Compound, Symmetry, experiment, Functional, Atomic volume [Å^3/atom]
Nb2InC, R-3m, -, r2SCAN, 15.9
BaAu2Zn9, "I41/amd, No. 141", -, r2SCAN, 17.2
YAgSb2, P4/nmm, -, r2SCAN, 24.6
OsTe2Cl12, P-1, -, r2SCAN+rVV10, 26.6
RhPt4Cu7, "P-3m1, No. 164", -, r2SCAN, 13.2
Ca3Pd2Al9, "Immm, No. 71", -, r2SCAN, 19.3
Ba6Sr2Au, "Fm-3m, No. 225", -, r2SCAN, 59.9
La3NdO4Se3, "Amm2, No. 38", -, r2SCAN, 20.9
AuZn6Ga12, "R-3, No. 148", -, r2SCAN, 17.7
Cs4KZn3F12, "Im-3m, No. 229", -, r2SCAN, 16.6
Ca3AgAl3Si2, "P-62m, No. 189", -, r2SCAN, 20.6
Mo3B2, "Immm, No. 71", -, r2SCAN, 11.6
Pd7Cu2, "P-31m, No. 162", -, r2SCAN, 14.2
LiTaSiO5, "P21/c, No. 14", volume = 11.91 Å³/atom (diffraction), r2SCAN, 11.9
Sr2EuTe3, "P-3m1, No. 164", -, r2SCAN+rVV10, 36.3
La4SbSe3, "I4/mmm, No. 139", -, r2SCAN+rVV10, 29.9
MnNi4Pt7, "P-1, No. 2", -, r2SCAN, 13.8
NiReF6, "R-3, No. 148", -, r2SCAN+U, 12.5
Ce2OsRhAs2O2, P-4m2, -, r2SCAN, 17.3
C2H9Cl2NNiO4, "P21, No. 4", "volume = 9.82 Å³/atom (293 K, diffraction)", r2SCAN+U+rVV10, 9.5
IrPt7, Fm-3m, -, r2SCAN, 15.1
bismuth(III) telluride, "C2/m, No. 12", Bi2Te3 (R-3m): volume = 33.95 Å³/atom (diffraction), r2SCAN+rVV10, 34.6
Sr2Pd3Bi2, "C2/m, No. 12", -, r2SCAN+rVV10, 24.5
BaPd3Bi, "Imma, No. 74", -, r2SCAN+rVV10, 24.5